Pt7NiGeSi7 (space group Pm), -2.4% uniaxial strain along [010]; DFT-PBE; atomic volume 15 A^3/atom
ordered Cs0.5Na0.5Cd4Bi3 (space group Pmmm), +1.5% biaxial strain in the (001) plane; DFT-PBE; atomic volume 34 A^3/atom
Ba2 O6 Sn1 Ti1 (space group P4/mmm), -3% biaxial strain in the (001) plane; PET-OMAD-S (machine-learned potential); atomic volume 13 A^3/atom
Mo2 P4 Ta1 W1 (space group Pmm2), +1.6% biaxial strain in the (001) plane; PET-OMat-S (machine-learned potential); atomic volume 15 A^3/atom
ordered InTe0.5Se0.25S0.25 (space group Cm); PBE+D3(BJ); atomic volume 32 A^3/atom
ilmenite magnesium metastannate, -0.5% biaxial strain in the (0001) plane; DFT-PBEsol; atomic volume 11 A^3/atom
Ge1 N4 Si1 Sn1 (space group I2_12_12_1); PET-OMAD-S (machine-learned potential); atomic volume 12 A^3/atom
Mn2 O8 S1 Se1 (space group Amm2); DFT-PBE; atomic volume 13 A^3/atom
Co1 Ir1 Ni2 Si8 (space group P2/m); DFT-PBE; atomic volume 14 A^3/atom
hexagonal barium metatitanate, +1% uniaxial strain along [1-100]; DFT-r2SCAN; atomic volume 13 A^3/atom [observed: unstrained BaTiO3 (P63/mmc): volume = 13.21 Å³/atom (296 K, diffraction)]
Cd1 Ge1 O6 Ti2 (space group R3); DFT-r2SCAN; atomic volume 12 A^3/atom
Ag1 Ni4 Zn5 (space group P4/mmm), +1.5% uniaxial strain along [110]; PET-OMat-S (machine-learned potential); atomic volume 13 A^3/atom
La2 Ni3 Si6 (space group Cmcm); DFT-PBE; atomic volume 17 A^3/atom
Hf3 N4 Nb1 (space group R-3m), -2% biaxial strain in the (0001) plane; PET-OMAD-S (machine-learned potential); atomic volume 11 A^3/atom
rhombohedral BiFeO3 (space group R3c), +1.2% biaxial strain in the (0001) plane; DFT-PBEsol; atomic volume 12 A^3/atom [observed: unstrained BiFeO3 (R3c): volume = 12.36 Å³/atom (296 K, diffraction)]
lonsdaleite (carbon) (space group P6_3/mmc); DFT-PBE; atomic volume 6 A^3/atom [observed: volume = 5.56 Å³/atom (diffraction)]
Pb6 S7 Sn1 (space group R-3), -3% uniaxial strain along [11-20]; DFT-PBEsol; atomic volume 25 A^3/atom
Pb3 S1 Se2 Sn1 Te1 (space group Fmm2); PET-OMat-S (machine-learned potential); atomic volume 30 A^3/atom
I3 Rb1 Sr1 (space group Pnma); DFT-PBEsol; atomic volume 43 A^3/atom
NaGa4 (space group I4/mmm); DFT-r2SCAN; atomic volume 20 A^3/atom [observed: volume = 19.96 Å³/atom (diffraction)]
Ag2 Li1 (space group P-62m), -1.2% uniaxial strain along [1-100]; MACE-MPA-0 (machine-learned potential); atomic volume 17 A^3/atom
hexagonal LiZnSb (space group P63mc), at 1.5 GPa; DFT-r2SCAN; atomic volume 20 A^3/atom
ScYAl2O6 (space group R32), at 4.5 GPa; PET-MAD-S 1.6 (machine-learned potential); atomic volume 10 A^3/atom
wurtzite zinc monoselenide; Stillinger-Weber (force field); atomic volume 23 A^3/atom [observed: volume = 22.39 Å³/atom (diffraction)]
alumotantite (aluminum orthotantalate), -1.6% biaxial strain in the (010) plane; MACE-MPA-0 (machine-learned potential); atomic volume 10 A^3/atom [observed: unstrained AlTaO4 (Pbcn): volume = 10.06 Å³/atom (diffraction)]
Pb2AlTaO6 (space group P4/mmm); MACE-MPA-0+D3(BJ) (machine-learned potential); atomic volume 12 A^3/atom
Cu1 Pd2 (space group Cmcm), at 8 GPa; DFT-PBEsol; atomic volume 13 A^3/atom
ordered Sn0.5Ge0.5S (space group P4/mmm); DFT-PBE; atomic volume 23 A^3/atom
MoNiP2 (space group P-3m1), +0.8% biaxial strain in the (0001) plane; DFT-PBEsol; atomic volume 13 A^3/atom
1T-chromium diselenide; rev-vdW-DF2; atomic volume 20 A^3/atom
ordered Ga0.5In0.5As0.5Sb0.5 (space group P3m1); PET-MAD-S 1.6 (machine-learned potential); atomic volume 29 A^3/atom
B5 P6 Sb1 (space group Amm2); PBE+D3(BJ); atomic volume 16 A^3/atom